Relaxed structures from a DFT study of Ru on La's site in LaAlO3 (R-3c)

They can include metastable forms and reference structures, such as a clean host or a free molecule. Learned potentials proposed many of the starting structures, and made any amorphous part.

A periodic cell (Al16La15O48Ru, charge -1), relaxed in r2SCAN with forces of up to 0.31 eV/Å left:
80
Lattice="-5.3688 3.0997 8.7405 -5.3688 -3.0997 -8.7405 0 -6.1993 8.7405" pbc="T T T"
Al -5.369 -3.127 -8.694
Ru -4.893 -2.275 -5.46
Al -8.032 -1.589 -4.36
O -4.168 -2.282 -3.42
O -5.33 -4.754 -3.139
O -6.894 -2.454 -3.143
Al -5.398 -3.11 -2.215
O -5.426 -1.492 -1.158
La -5.378 -6.188 -1.112
O -3.909 -3.7 -1.143
La -2.683 -1.553 -1.051
La -8.054 -1.54 -1.085
O -6.593 -3.931 -0.964
Al -2.691 -4.653 -0.003
O -4.18 -5.351 0.983
O -9.426 -0.998 0.975
O -1.46 -0.778 0.974
O -6.787 -0.724 1.041
O -6.857 -5.648 1.093
La -5.374 -3.06 1.088
O -4.109 -0.915 1.105
O -5.259 -7.841 1.243
O -7.928 -3.179 1.202
O -2.637 -3.161 1.155
Al -5.414 -6.127 2.145
Al -8.104 -1.548 2.19
Al -2.649 -1.541 2.214
O -5.53 -4.577 3.174
O -2.853 0.023 3.239
O -8.23 0.079 3.19
O -3.888 -6.724 3.289
La -8.087 -4.629 3.29
La -2.638 -4.571 3.282
O -9.297 -2.446 3.339
O -3.975 -2.392 3.335
O -1.331 -2.296 3.286
O -6.649 -2.113 3.32
La -5.343 -0.014 3.289
O -6.56 -7.094 3.372
Al -5.384 -3.098 4.382
Al -0.017 -3.061 4.356
Al -7.975 1.552 4.428
O -4.123 -4.094 5.428
O -1.426 -3.871 5.408
O -6.805 -3.808 5.4
La -8.145 -1.556 5.423
La -2.637 -1.532 5.422
O -4.162 0.856 5.377
O -7.97 -6.229 5.52
La -5.393 -6.237 5.473
O -9.485 -4.012 5.469
O -6.837 0.539 5.474
O -2.561 -6.299 5.6
O -5.224 -1.621 5.568
Al -2.691 -4.653 6.573
Al -8.051 -4.632 6.561
Al -5.37 -0.008 6.568
O -2.804 -3.013 7.531
O -5.496 1.624 7.541
O -8.146 -3.041 7.581
O -9.324 -5.453 7.72
O -3.934 -5.458 7.743
O -6.625 -5.269 7.655
O -1.253 -5.229 7.712
La -5.359 -3.077 7.652
O -3.915 -0.569 7.659
O -6.585 -0.844 7.77
Al -2.698 -1.551 8.743
Al -5.362 -6.185 8.75
O -4.164 -2.247 9.737
La -8.079 -4.686 9.83
O -5.286 -4.701 9.92
La -2.652 -4.726 9.891
O -6.86 -2.513 9.884
La -5.384 0.05 9.884
Al -5.367 -3.107 10.93
O -3.881 -3.716 11.988
O -5.446 -1.529 11.967
O -6.575 -3.963 12.145
La -5.341 -3.082 14.226

A periodic cell (Al16La15O48Ru, charge +1), relaxed in r2SCAN with forces of up to 0.26 eV/Å left:
80
Lattice="-5.3688 3.0997 8.7405 -5.3688 -3.0997 -8.7405 0 -6.1993 8.7405" pbc="T T T"
Ru -5.107 -3.94 -5.735
Al -8.02 -1.565 -4.378
Al -2.774 -1.55 -4.372
O -5.215 -4.4 -3.716
O -6.768 -2.211 -3.162
O -4.01 -2.068 -3.084
Al -5.367 -3.047 -2.263
O -6.686 -4.069 -1.297
O -4.042 -3.957 -1.198
La -8.019 -1.551 -1.139
La -2.736 -1.524 -1.131
La -5.356 -6.209 -1.034
O -5.473 -1.665 -0.903
Al -5.359 -9.272 0.031
Al -8.031 -4.658 -0.02
O -2.54 -2.976 0.947
O -5.198 -7.62 0.954
O -6.673 -5.406 1.049
O -7.853 -3.018 0.957
La -5.326 -3.137 1.073
O -3.884 -0.687 1.053
O -4.003 -5.249 1.18
O -9.422 -0.81 1.154
O -6.678 -0.586 1.267
O -1.098 -0.615 1.499
Al -7.959 -1.582 2.136
Al -5.366 -6.231 2.205
Al -2.675 -1.524 2.213
O -9.453 -2.496 3.085
O -4.015 -2.459 3.14
O -6.793 -6.982 3.172
O -3.996 -6.81 3.324
La -8.01 -4.719 3.286
O -5.519 -4.663 3.332
La -2.723 -4.696 3.287
O -6.751 -2.274 3.337
O -1.266 -2.297 3.259
La -5.312 0.019 3.299
O -8.541 -0.138 3.372
O -2.871 -0.082 3.428
Al -5.354 -3.095 4.369
La -5.406 -6.217 5.409
O -8.003 -6.093 5.354
O -2.458 -6.121 5.385
O -3.974 -3.877 5.405
O -5.208 -1.499 5.376
O -6.748 0.685 5.38
O -9.373 -3.777 5.477
La -8.022 -1.561 5.49
La -2.679 -1.521 5.457
O -6.681 -3.754 5.581
O -1.305 -3.68 5.636
O -4.053 0.92 5.589
Al -5.38 -0.019 6.548
Al -8.055 -4.653 6.568
Al -2.692 -4.651 6.573
O -4.095 -5.563 7.466
O -6.704 -0.943 7.539
O -9.43 -5.581 7.552
La -5.349 -3.161 7.625
O -6.753 -5.485 7.665
O -4.027 -0.771 7.67
O -1.425 -5.47 7.79
O -8.146 -3.204 7.779
O -2.838 -3.186 7.766
O -5.559 1.48 7.768
Al -5.352 -6.187 8.738
Al -8.046 -1.559 8.72
O -5.224 -4.557 9.702
La -5.397 -0.103 9.719
O -6.692 -2.304 9.842
La -8.074 -4.638 9.852
La -2.656 -4.616 9.889
O -3.989 -2.174 9.982
Al -5.38 -3.127 10.931
O -6.769 -4.116 11.875
O -4.074 -3.91 12.04
O -5.531 -1.674 12.173
Al -5.389 -0.099 13.153
La -5.357 -3.154 14.216

A periodic cell (Al16La15O48Ru, charge +3), relaxed in r2SCAN with forces of up to 0.22 eV/Å left:
80
Lattice="-5.3688 3.0997 8.7405 -5.3688 -3.0997 -8.7405 0 -6.1993 8.7405" pbc="T T T"
Ru -6.145 -3.102 -5.466
O -4.488 -3.104 -5.466
O -6.623 -2.573 -3.57
O -5.053 -4.748 -3.141
O -3.918 -2.196 -3.148
Al -5.283 -3.152 -2.213
O -6.701 -3.969 -1.21
La -5.337 -6.198 -1.088
La -8.042 -1.558 -1.087
O -5.58 -1.555 -1.147
La -2.675 -1.548 -1.103
O -3.99 -3.725 -0.95
Al -8.026 -4.665 -0.009
O -5.053 -7.654 0.963
O -6.684 -5.563 1.03
La -5.335 -3.166 1.048
O -9.285 -0.905 0.963
O -3.989 -0.9 0.984
O -7.798 -3.156 1.056
O -2.386 -3.062 1.127
O -3.97 -5.255 1.2
O -6.722 -0.628 1.268
O -1.241 -0.528 1.39
Al -5.283 -6.242 2.149
Al -8.03 -1.715 2.071
Al -2.744 -1.598 2.151
O -6.627 -7.33 3.142
O -9.3 -2.495 3.182
O -4.002 -2.457 3.191
O -5.582 -4.694 3.285
La -2.679 -4.66 3.282
La -8.043 -4.647 3.27
La -5.332 0.003 3.279
O -2.84 0 3.275
O -3.935 -6.803 3.381
O -6.74 -2.109 3.378
O -1.242 -1.956 3.417
Al -10.652 -3.061 4.409
Al -5.356 -3.102 4.381
Al -2.663 -7.59 4.483
O -6.729 0.608 5.275
O -7.764 -6.241 5.436
O -9.344 -4.05 5.355
O -3.997 -3.982 5.378
La -5.312 -6.189 5.473
O -2.422 -6.151 5.503
O -6.678 -3.774 5.541
O -1.315 -3.739 5.523
La -8.034 -1.602 5.53
O -5.157 -1.552 5.464
La -2.697 -1.616 5.549
O -3.996 0.891 5.564
Al -8.01 -4.669 6.543
Al -2.656 -4.639 6.563
Al -5.361 -0.008 6.559
O -9.361 -5.574 7.509
O -4.016 -5.524 7.567
O -8.209 -3.101 7.644
La -5.372 -3.106 7.646
O -2.842 -3.101 7.645
O -6.7 -0.874 7.562
O -6.702 -5.33 7.735
O -4.016 -0.678 7.728
O -5.587 1.553 7.697
O -1.332 -5.329 7.769
Al -5.359 -6.196 8.735
Al -10.653 -6.148 8.767
Al -8.008 -1.535 8.753
La -2.696 -4.59 9.746
O -6.674 -2.434 9.747
O -5.156 -4.656 9.836
La -8.034 -4.606 9.762
La -5.31 -0.02 9.819
O -3.996 -2.227 9.915
Al -5.359 -3.103 10.914
O -6.748 -4.1 11.911
O -5.592 -1.506 12.005
O -4.012 -3.744 12.111
Al -2.747 -4.605 13.144
La -5.331 -3.045 14.247

A periodic cell (Al16La15O48Ru, charge +3, atomic moments summing to 1.9 μB), relaxed in r2SCAN with forces of up to 0.22 eV/Å left:
80
Lattice="-5.3688 3.0997 8.7405 -5.3688 -3.0997 -8.7405 0 -6.1993 8.7405" pbc="T T T"
Ru -6.16 -3.103 -5.466
O -4.415 -3.104 -5.459
O -6.595 -2.602 -3.589
O -5.034 -4.758 -3.13
O -3.924 -2.18 -3.134
Al -5.275 -3.152 -2.209
O -6.702 -3.97 -1.22
La -5.339 -6.199 -1.09
La -8.036 -1.56 -1.088
O -5.582 -1.554 -1.143
La -2.67 -1.545 -1.097
O -3.987 -3.715 -0.943
Al -8.026 -4.666 -0.011
O -5.032 -7.645 0.954
O -6.685 -5.566 1.029
O -7.795 -3.154 1.049
O -9.292 -0.921 0.95
O -3.991 -0.893 0.984
La -5.342 -3.157 1.054
O -2.372 -3.038 1.139
O -3.972 -5.239 1.199
O -6.732 -0.623 1.267
O -1.215 -0.5 1.405
Al -8.044 -1.713 2.075
Al -5.273 -6.234 2.151
Al -2.765 -1.585 2.164
O -6.597 -7.339 3.12
O -9.3 -2.535 3.17
O -4.006 -2.455 3.198
La -8.041 -4.653 3.269
O -5.589 -4.678 3.278
La -2.675 -4.653 3.286
La -5.354 0.002 3.277
O -2.858 -0.001 3.274
O -3.934 -6.762 3.394
O -6.748 -2.102 3.38
O -1.215 -1.953 3.439
Al -10.642 -3.07 4.408
Al -5.365 -3.104 4.378
Al -2.677 -7.59 4.479
O -6.738 0.606 5.277
O -7.75 -6.264 5.423
O -9.344 -4.067 5.355
O -4.002 -3.983 5.382
La -5.309 -6.183 5.469
O -2.42 -6.152 5.509
O -6.683 -3.778 5.54
O -1.317 -3.734 5.523
La -8.035 -1.603 5.52
O -5.167 -1.555 5.465
La -2.715 -1.63 5.563
O -3.996 0.885 5.564
Al -8.011 -4.67 6.542
Al -2.656 -4.639 6.565
Al -5.367 -0.01 6.56
O -9.357 -5.585 7.502
O -4.017 -5.525 7.567
O -8.212 -3.102 7.646
La -5.38 -3.104 7.644
O -2.847 -3.101 7.646
O -6.702 -0.874 7.567
O -6.703 -5.328 7.73
O -4.018 -0.678 7.728
O -5.586 1.552 7.691
O -1.332 -5.329 7.78
Al -5.365 -6.195 8.733
Al -10.644 -6.148 8.762
Al -8.01 -1.534 8.752
La -2.714 -4.574 9.732
O -6.679 -2.427 9.749
O -5.166 -4.652 9.832
La -8.03 -4.609 9.772
La -5.302 -0.027 9.823
O -4.001 -2.227 9.912
Al -5.367 -3.102 10.916
O -6.754 -4.107 11.909
O -5.595 -1.523 12.012
O -4.012 -3.749 12.102
Al -2.763 -4.619 13.13
La -5.338 -3.049 14.239

A periodic cell (Al16La15O48Ru, charge -3), relaxed in r2SCAN with forces of up to 0.12 eV/Å left:
80
Lattice="-5.3688 3.0997 8.7405 -5.3688 -3.0997 -8.7405 0 -6.1993 8.7405" pbc="T T T"
Al -5.372 -3.105 -8.695
Ru -5.363 -1.782 -4.532
Al -5.373 -6.164 -4.384
O -5.237 -4.744 -3.168
O -6.867 -2.533 -3.245
O -3.869 -2.422 -3.155
Al -5.371 -3.144 -2.183
La -5.391 -6.199 -1.098
O -6.713 -3.975 -1.123
La -8.055 -1.563 -1.103
O -5.505 -1.566 -1.108
La -2.665 -1.571 -1.077
O -4.041 -3.793 -0.99
Al -5.362 -0.011 0.017
O -5.243 -7.648 0.931
O -4.039 -0.896 1.031
O -9.35 -0.842 0.994
O -6.715 -5.441 1.051
O -7.944 -3.075 1.058
La -5.386 -3.105 1.087
O -2.485 -3.1 1.053
O -6.696 -0.713 1.133
O -1.406 -0.702 1.07
O -4.043 -5.267 1.168
Al -5.374 -6.212 2.15
Al -8.085 -1.535 2.198
Al -2.645 -1.537 2.198
O -6.865 -7.046 3.056
O -3.871 -6.928 3.124
O -9.355 -2.484 3.22
O -4.036 -2.47 3.166
La -8.055 -4.676 3.271
O -5.502 -4.705 3.324
La -2.675 -4.647 3.258
O -1.407 -2.36 3.334
O -6.702 -2.315 3.294
O -7.983 -0.037 3.297
La -5.401 -0.001 3.27
O -2.95 -0.034 3.297
Al -8.022 1.517 4.348
Al -5.364 -3.089 4.36
Al -2.713 1.527 4.354
O -7.915 -6.188 5.433
O -2.603 -6.194 5.415
O -9.394 -3.981 5.389
O -3.989 -3.865 5.431
La -2.632 -1.559 5.395
La -8.122 -1.532 5.39
O -5.206 -1.504 5.387
O -6.669 0.755 5.439
O -1.336 -3.819 5.528
La -5.365 -6.026 5.589
O -6.718 -3.728 5.556
O -4.054 0.915 5.55
Al -2.669 -4.652 6.559
Al -8.077 -4.647 6.561
Al -5.367 -0.009 6.55
O -6.724 -0.931 7.531
O -9.395 -5.571 7.554
O -3.977 -5.511 7.648
O -1.327 -5.398 7.644
O -6.72 -5.33 7.734
O -8.26 -3.132 7.674
La -5.369 -3.074 7.674
O -2.807 -3.13 7.69
O -4.034 -0.737 7.677
O -5.507 1.488 7.71
Al -8.06 -1.565 8.734
Al -2.694 -1.551 8.743
O -5.197 -4.655 9.833
La -2.633 -4.721 9.844
O -6.726 -2.445 9.764
La -8.113 -4.717 9.865
O -4.047 -2.215 9.895
La -5.355 0.102 9.906
Al -5.369 -3.106 10.924
O -6.668 -3.959 11.976
O -5.524 -1.56 12.018
O -4.053 -3.783 12.091
La -5.375 -3.099 14.201

A periodic cell (Al16La15O48Ru, charge -2, atomic moments summing to 0.9 μB), relaxed in r2SCAN with forces of up to 0.11 eV/Å left:
80
Lattice="-5.3688 3.0997 8.7405 -5.3688 -3.0997 -8.7405 0 -6.1993 8.7405" pbc="T T T"
Al -5.371 -3.121 -8.697
Ru -4.929 -2.332 -5.455
Al -5.38 -6.153 -4.384
Al -8.035 -1.582 -4.363
O -4.147 -2.283 -3.382
O -5.325 -4.757 -3.128
O -6.892 -2.446 -3.142
Al -5.393 -3.108 -2.214
O -5.428 -1.493 -1.153
La -5.379 -6.197 -1.101
O -3.912 -3.704 -1.132
La -2.684 -1.554 -1.069
La -8.045 -1.529 -1.085
O -6.591 -3.93 -0.968
O -4.181 -5.355 0.96
O -9.416 -0.988 0.972
O -1.466 -0.786 0.957
O -6.783 -0.727 1.041
O -6.843 -5.635 1.095
La -5.371 -3.067 1.088
O -4.108 -0.915 1.102
O -5.279 -7.829 1.212
O -7.926 -3.174 1.198
O -2.638 -3.158 1.157
Al -5.378 -6.144 2.169
Al -8.097 -1.546 2.193
Al -2.646 -1.533 2.214
O -5.531 -4.561 3.166
O -2.861 0.031 3.235
O -8.186 0.061 3.202
O -3.807 -6.584 3.286
La -8.073 -4.642 3.286
La -2.637 -4.557 3.284
O -9.286 -2.458 3.337
O -3.974 -2.375 3.345
O -1.334 -2.303 3.285
O -6.641 -2.125 3.315
La -5.358 -0.006 3.284
O -6.598 -7.055 3.369
Al -5.384 -3.097 4.385
La -5.377 -6.26 5.433
O -4.122 -4.082 5.435
O -1.424 -3.861 5.41
O -6.81 -3.812 5.39
La -8.147 -1.53 5.409
La -2.635 -1.521 5.422
O -4.16 0.852 5.374
O -7.982 -6.233 5.529
O -9.483 -4.011 5.47
O -6.833 0.559 5.475
O -2.555 -6.294 5.611
O -5.237 -1.62 5.574
Al -8.045 -4.631 6.563
Al -2.692 -4.649 6.576
Al -5.368 -0.005 6.568
O -2.8 -3.009 7.534
O -5.484 1.629 7.539
O -8.138 -3.03 7.567
O -3.93 -5.457 7.747
O -9.322 -5.445 7.725
O -6.626 -5.269 7.655
O -1.258 -5.235 7.702
La -5.369 -3.093 7.655
O -3.911 -0.566 7.656
O -6.581 -0.828 7.777
Al -5.364 -6.179 8.748
Al -8.055 -1.552 8.736
Al -2.695 -1.547 8.743
O -4.161 -2.242 9.736
La -8.107 -4.682 9.881
O -5.274 -4.699 9.92
La -2.628 -4.716 9.906
O -6.85 -2.505 9.877
La -5.375 0.062 9.889
Al -5.366 -3.107 10.927
O -3.896 -3.711 11.996
O -5.445 -1.525 11.965
O -6.56 -3.965 12.147
Al -8.007 -4.626 13.142
La -5.346 -3.083 14.225

A periodic cell (Al16La15O48Ru, atomic moments summing to 1 μB), relaxed in r2SCAN with forces of up to 0.26 eV/Å left:
80
Lattice="-5.3688 3.0997 8.7405 -5.3688 -3.0997 -8.7405 0 -6.1993 8.7405" pbc="T T T"
Al -5.372 -3.119 -8.698
Ru -4.846 -2.353 -5.57
Al -5.382 -6.157 -4.377
Al -8.023 -1.6 -4.354
O -4.265 -2.297 -3.568
O -5.378 -4.754 -3.138
O -6.936 -2.464 -3.099
Al -5.411 -3.109 -2.225
O -3.876 -3.701 -1.214
O -5.359 -1.485 -1.188
La -5.385 -6.175 -1.118
La -8.064 -1.561 -1.083
La -2.676 -1.542 -1.037
O -6.558 -3.916 -0.911
Al -2.689 -4.637 -0.002
O -4.2 -5.319 0.969
O -6.815 -0.732 0.99
O -1.485 -0.744 0.971
O -2.668 -3.13 1.129
La -5.378 -3.046 1.098
O -9.493 -0.904 1.123
O -4.137 -0.892 1.14
O -5.272 -7.812 1.219
O -6.884 -5.613 1.179
O -8.017 -3.144 1.17
Al -5.405 -6.113 2.144
Al -8.097 -1.547 2.194
Al -2.653 -1.533 2.216
O -3.881 -6.822 3.209
O -5.481 -4.628 3.243
O -1.31 -2.318 3.245
O -8.185 0.085 3.2
La -8.096 -4.609 3.292
La -2.633 -4.567 3.279
O -6.624 -2.146 3.257
La -5.334 -0.003 3.291
O -2.845 0.003 3.267
O -6.448 -7.219 3.401
O -9.27 -2.428 3.387
O -3.954 -2.409 3.351
Al -5.384 -3.087 4.382
Al -7.967 1.567 4.427
O -1.447 -3.885 5.373
O -6.824 -3.783 5.39
La -8.125 -1.562 5.445
La -2.649 -1.545 5.431
O -4.197 0.893 5.363
O -7.957 -6.21 5.472
La -5.385 -6.171 5.51
O -9.499 -3.995 5.515
O -4.142 -4.023 5.501
O -5.288 -1.576 5.521
O -6.887 0.588 5.543
O -2.668 -6.281 5.573
Al -8.047 -4.631 6.556
Al -2.685 -4.645 6.579
Al -5.374 0 6.571
O -6.597 -5.277 7.615
O -8.116 -3.056 7.617
La -5.337 -3.052 7.649
O -2.72 -3.028 7.569
O -3.885 -0.617 7.589
O -5.431 1.593 7.604
O -9.285 -5.481 7.734
O -1.22 -5.269 7.655
O -3.912 -5.436 7.779
O -6.561 -0.847 7.792
Al -5.357 -6.185 8.747
Al -2.694 -1.547 8.75
O -4.183 -2.249 9.708
La -8.018 -4.664 9.779
O -5.343 -4.689 9.917
La -2.672 -4.71 9.88
O -6.875 -2.47 9.933
La -5.382 0.054 9.892
Al -5.358 -3.096 10.936
O -3.824 -3.729 11.938
O -5.39 -1.528 11.981
O -6.547 -3.94 12.187
La -5.342 -3.067 14.236

A periodic cell (Al16La15O48Ru, charge +2, atomic moments summing to 0.9 μB), relaxed in r2SCAN with forces of up to 0.17 eV/Å left:
80
Lattice="-5.3688 3.0997 8.7405 -5.3688 -3.0997 -8.7405 0 -6.1993 8.7405" pbc="T T T"
Ru -5.09 -3.95 -5.736
Al -8.018 -1.566 -4.381
O -5.184 -4.391 -3.726
O -6.766 -2.221 -3.171
O -4.011 -2.056 -3.08
Al -5.364 -3.035 -2.257
O -6.678 -4.071 -1.303
O -4.039 -3.944 -1.188
La -8.012 -1.548 -1.158
La -2.736 -1.52 -1.129
La -5.357 -6.21 -1.025
O -5.478 -1.658 -0.903
Al -5.345 -9.26 0.022
Al -8.024 -4.664 -0.026
O -7.859 -3.028 0.946
O -5.188 -7.634 0.972
O -6.667 -5.412 1.043
O -2.519 -2.977 0.97
O -3.872 -0.691 1.046
La -5.324 -3.153 1.063
O -3.999 -5.255 1.176
O -9.416 -0.818 1.157
O -6.682 -0.585 1.272
O -1.065 -0.613 1.553
Al -7.945 -1.605 2.099
Al -5.364 -6.235 2.207
Al -2.696 -1.527 2.217
O -9.479 -2.502 3.062
O -4.019 -2.456 3.144
O -6.793 -6.983 3.173
O -3.997 -6.804 3.335
La -7.999 -4.734 3.288
O -5.52 -4.656 3.324
La -2.738 -4.698 3.287
O -6.787 -2.269 3.342
O -1.237 -2.245 3.266
La -5.306 0.022 3.302
O -8.636 -0.149 3.369
O -2.875 -0.079 3.421
Al -2.771 -7.711 4.396
Al -5.359 -3.097 4.369
La -5.411 -6.213 5.415
O -8.003 -6.103 5.362
O -2.446 -6.109 5.396
O -3.976 -3.873 5.407
O -5.226 -1.502 5.374
O -6.758 0.684 5.376
O -9.37 -3.784 5.461
La -8.003 -1.568 5.516
La -2.699 -1.515 5.469
O -6.682 -3.764 5.574
O -1.305 -3.668 5.635
O -4.06 0.915 5.586
Al -5.383 -0.021 6.541
Al -8.053 -4.655 6.565
Al -2.691 -4.646 6.575
O -4.093 -5.554 7.473
O -6.7 -0.933 7.548
O -9.426 -5.575 7.554
La -5.347 -3.173 7.619
O -6.753 -5.477 7.671
O -4.023 -0.777 7.657
O -1.422 -5.469 7.807
O -8.148 -3.192 7.758
O -2.832 -3.183 7.76
O -5.551 1.485 7.783
Al -5.352 -6.187 8.738
Al -8.046 -1.56 8.721
O -5.226 -4.567 9.714
La -5.394 -0.159 9.678
La -8.066 -4.621 9.837
O -6.694 -2.322 9.834
La -2.668 -4.602 9.883
O -3.986 -2.188 9.975
Al -5.381 -3.131 10.93
O -6.778 -4.122 11.881
O -4.08 -3.897 12.049
O -5.545 -1.654 12.154
Al -5.39 -0.111 13.167
La -5.352 -3.156 14.216

A periodic cell (Al16La15O48Ru, charge +2, atomic moments summing to 2.8 μB), relaxed in r2SCAN with forces of up to 0.12 eV/Å left:
80
Lattice="-5.3688 3.0997 8.7405 -5.3688 -3.0997 -8.7405 0 -6.1993 8.7405" pbc="T T T"
Ru -6.109 -3.1 -5.464
O -4.281 -3.104 -5.463
O -6.57 -2.57 -3.546
O -5.042 -4.751 -3.136
O -3.922 -2.134 -3.068
Al -5.283 -3.134 -2.206
O -6.708 -3.975 -1.218
La -5.34 -6.199 -1.09
La -8.043 -1.562 -1.096
O -5.597 -1.555 -1.092
La -2.675 -1.542 -1.088
O -4.001 -3.723 -0.939
Al -8.027 -4.662 -0.008
O -9.292 -0.968 0.883
O -5.043 -7.651 0.96
O -6.69 -5.57 1.026
O -3.987 -0.876 1.002
O -7.777 -3.148 1.058
La -5.337 -3.144 1.064
O -2.383 -3.045 1.138
O -3.98 -5.244 1.199
O -6.743 -0.601 1.289
O -1.194 -0.53 1.361
Al -8.079 -1.694 2.085
Al -5.282 -6.23 2.163
Al -2.727 -1.572 2.17
O -6.581 -7.309 3.129
O -9.309 -2.589 3.147
O -4 -2.436 3.205
La -8.043 -4.655 3.268
O -5.6 -4.645 3.267
La -2.679 -4.647 3.285
La -5.343 0 3.277
O -2.82 0 3.275
O -3.942 -6.711 3.414
O -6.761 -2.085 3.392
O -1.2 -1.981 3.432
Al -10.651 -3.072 4.394
Al -5.368 -3.099 4.382
Al -2.71 -7.611 4.469
O -6.748 0.585 5.256
O -7.761 -6.257 5.423
O -9.353 -4.061 5.355
O -4.003 -3.991 5.377
La -5.32 -6.197 5.468
O -2.402 -6.158 5.5
O -6.688 -3.772 5.546
O -1.322 -3.73 5.526
La -8.052 -1.585 5.506
O -5.156 -1.561 5.473
La -2.695 -1.613 5.547
O -3.991 0.869 5.547
Al -8.021 -4.667 6.543
Al -2.657 -4.642 6.561
Al -5.372 -0.015 6.553
O -9.372 -5.576 7.499
O -4.023 -5.531 7.56
O -8.224 -3.102 7.645
La -5.381 -3.103 7.646
O -2.859 -3.101 7.645
O -6.71 -0.88 7.561
O -5.6 1.552 7.64
O -6.71 -5.323 7.734
O -4.022 -0.672 7.734
O -1.339 -5.324 7.777
Al -5.37 -6.191 8.74
Al -10.653 -6.167 8.761
Al -8.02 -1.537 8.751
La -2.696 -4.591 9.747
O -6.686 -2.435 9.743
La -8.052 -4.625 9.785
O -5.155 -4.646 9.825
La -5.315 -0.015 9.823
O -4.002 -2.219 9.917
Al -5.371 -3.107 10.912
O -6.767 -4.125 11.898
O -5.607 -1.557 12.023
O -4.006 -3.767 12.094
Al -2.728 -4.63 13.125
La -5.334 -3.062 14.232

A periodic cell (Al16La15O48Ru, charge -2, atomic moments summing to 2.9 μB), relaxed in r2SCAN with forces of up to 0.13 eV/Å left:
80
Lattice="-5.3688 3.0997 8.7405 -5.3688 -3.0997 -8.7405 0 -6.1993 8.7405" pbc="T T T"
Ru -5.392 -3.112 -5.463
Al -2.709 -1.557 -4.39
O -5.249 -4.66 -3.25
O -6.828 -2.39 -3.202
O -4.065 -2.157 -3.206
Al -5.379 -3.09 -2.206
La -5.384 -6.188 -1.106
O -6.646 -4.016 -1.095
O -3.965 -3.759 -1.101
O -5.526 -1.572 -1.051
La -8.066 -1.538 -1.1
La -2.685 -1.55 -1.102
Al -2.696 -4.655 -0.009
O -5.242 -7.674 0.982
O -9.432 -0.884 1.025
O -1.453 -0.654 1.029
O -6.816 -5.523 1.108
O -4.13 -5.252 1.107
O -7.902 -3.062 1.062
La -5.383 -3.094 1.09
O -2.543 -3.085 1.056
O -4.109 -0.89 1.104
O -6.777 -0.606 1.103
Al -5.386 -6.215 2.187
Al -8.078 -1.525 2.184
Al -2.675 -1.538 2.183
O -6.669 -7.078 3.255
O -3.925 -6.799 3.252
La -8.052 -4.653 3.265
O -5.548 -4.66 3.306
La -2.691 -4.63 3.268
O -9.308 -2.51 3.254
O -3.966 -2.484 3.251
O -1.31 -2.264 3.252
O -6.638 -2.198 3.258
O -8.154 -0.011 3.293
La -5.39 0.009 3.265
O -2.901 -0.017 3.298
Al -8.04 -7.747 4.349
Al -5.381 -3.092 4.376
Al -0.018 -3.073 4.354
La -5.383 -6.268 5.401
O -2.526 -6.178 5.415
O -7.91 -6.148 5.411
La -8.134 -1.499 5.404
O -5.188 -1.519 5.424
La -2.629 -1.508 5.404
O -9.494 -3.98 5.461
O -4.133 -4.007 5.475
O -6.814 -3.673 5.479
O -1.443 -3.723 5.465
O -6.782 0.661 5.459
O -4.109 0.952 5.457
Al -2.706 -4.65 6.546
Al -8.063 -4.629 6.546
Al -5.369 -0.001 6.542
O -9.337 -5.57 7.599
O -3.952 -5.597 7.617
O -6.637 -5.302 7.616
O -1.275 -5.312 7.605
La -5.377 -3.092 7.64
O -6.643 -0.935 7.617
O -3.949 -0.644 7.616
O -5.527 1.534 7.648
O -8.239 -3.12 7.678
O -2.857 -3.121 7.675
Al -5.368 -6.185 8.728
Al -0.009 -6.191 8.741
Al -2.707 -1.539 8.732
O -5.191 -4.613 9.781
O -6.817 -2.455 9.838
O -4.137 -2.126 9.833
La -8.127 -4.686 9.87
La -2.632 -4.676 9.873
La -5.382 0.086 9.868
Al -5.379 -3.091 10.899
O -6.632 -4.029 11.989
O -3.956 -3.744 11.985
O -5.54 -1.571 12.041
La -5.38 -3.096 14.191
